DFT results

PET-OMat-S (machine-learned potential) gives Sn₂PdAgCo₄ (space group R3m) an average volume per atom of 15 Å3/atom. optB88-vdW gives delafossite AgLuO₂ (uniaxial strain ∥ [112̄0]: +1.5%) an average volume per atom of 16 Å3/atom. LDA predicts that Ga2B3N4As (space group Imm2) has an average volume per atom of 9 Å3/atom. SevenNet-0 (machine-learned potential) gives NbVO₄ (space group Imm2) (remark: doubtful: it relaxed to a cell whose proportions differ from the given one's by over 8%) an average volume per atom of 19 Å3/atom. r2SCAN+D3(BJ) predicts that ordered In₀.₂₅Sc₀.₇₅N (space group P6̄m2) has an average volume per atom of 14 Å3/atom. SevenNet-0 (machine-learned potential) gives Ba₂H₃NO₆ (space group P6̄2m) ((0001) biaxial strain, ε = +1.2%) an average volume per atom of 14 Å3/atom. Measurements on unstrained Ba2H3NO6 (P-62m) find a volume of 13.09 Å³/atom (150 K, diffraction). PBEsol predicts that Nb₂Sr₃S₇ (space group C2/m) (at 1 gigapascals) has an average volume per atom of 23 Å3/atom. vdW-DF gives AgCs₂SbF₆ (space group Fm3̄m) an average volume per atom of 21 Å3/atom. GFN1-xTB (tight binding) gives ordered Ga₀.₄Al₀.₆As (space group I4̄m2) ((001) biaxial strain, ε = -0.8%) an average volume per atom of 22 Å3/atom. PBEsol predicts that SiO₂ (space group Pna2₁) (uniaxial strain ∥ [001]: +1.2%) has an average volume per atom of 15 Å3/atom. Experimentally, unstrained SiO2 (P3221) has a volume of 12.55 Å³/atom (diffraction). MACE-MPA-0 (machine-learned potential) predicts that Rh5Ga2As (space group Pbam) has an average volume per atom of 14 Å3/atom. PW91+U gives Sn₂ZnSrO₆ (space group R3) an average volume per atom of 13 Å3/atom. rev-vdW-DF2 gives Sc₂Ge₂Te₅ (space group P3̄m1) ((0001) biaxial strain, ε = -0.75%) an average volume per atom of 28 Å3/atom. rev-vdW-DF2 gives MgGe₂HfO₅ (space group P3m1) an average volume per atom of 15 Å3/atom. PBEsol predicts that SbTlSe₂ (space group R3̄m) has an average volume per atom of 28 Å3/atom. In the lab, SbTlSe2 (Cmmm) shows a volume of 28.21 Å³/atom (diffraction). MACE-MPA-0 (machine-learned potential) gives M'-LuTaO4 (space group P2/c) (remark: doubtful: it relaxed to a cell whose proportions differ from the given one's by over 8%) an average volume per atom of 13 Å3/atom. Experiment gives it a volume of 11.92 Å³/atom (diffraction).